First-principles data

formula	symmetry	system	theory	calculated widest gap near the Fermi level [eV]	calculated gap between filled and empty levels [eV]	measured
chalcopyrite ZnGeP2	I-42d	-	HSE06@PBE	1.831	1.831	band gap 2.2 eV
tetragonal SnSe2	I-42d	chlorine substitutional on selenium (Cl_Se), sublattice concentration 1/20	GGA-PBE	0.662	0.000	undoped SnSe2 (CdI2 type (C6), P-3m1): band gap 1.0 eV (indirect)
GaS	R-3m	-	r2SCAN+D3(BJ)	1.989	1.989	GaS (3-layer polytype, R-3m): band gap 2.55 eV (film, room-temperature photoluminescence)
monoclinic MgSiO3	C2/m	-	DFT-LDA	4.363	4.363	MgSiO3 (enstatite, Pbca): band gap 8.8 eV (300 K, normal-incidence specular reflectance)